PBEsol predicts that Al3Y3AgCuCd (P-6, #174) has a volume per atom of 20.3 Å^3/atom. PBEsol gives the Al-W-Ru compound Al6W5Ru (Immm, #71) a volume per atom of 15.0 Å^3/atom. r2SCAN predicts that GaAl3P2Sb2 (Cm, #8) (+3% biaxial strain in the (001) plane) has a volume per atom of 25.5 Å^3/atom. r2SCAN gives Cd7S2Se2Te3 (R3m) a volume per atom of 30.5 Å^3/atom. PET-OMat-S (machine-learned potential) gives the Zr-Sn-Fe-Co compound Zr2Sn2FeCo (P42_12, #90) a volume per atom of 18.2 Å^3/atom. r²SCAN+rVV10 gives C9H5N (P-1) (at 2 GPa) a volume per atom of 9.5 Å^3/atom. In the lab, C9H5N (P-1) at ambient pressure shows a volume of 11.57 Å³/atom (173 K, diffraction). HSE06+D3 gives CClN (I4mm, #107) (at 3 GPa) a volume per atom of 19.0 Å^3/atom. Experimentally, CClN (Pmmn) at ambient pressure has a volume of 21.63 Å³/atom (diffraction). MACE-MPA-0 (machine-learned potential) predicts that LuAgP2 (lutetium silver phosphide) (P4/nmm, #129) has a volume per atom of 17.9 Å^3/atom.